Calculations on Heusler Co2MnGa (Fm-3m) with WC yield a calculated band gap of 0.00 eV. In experiments on it, the band gap is 0 eV (a metal, no gap).
With r2SCAN+D4, we obtain for C4H5N3O5 (P-1) (+0.75% biaxial strain in the (001) plane) a calculated band gap of 2.90 eV.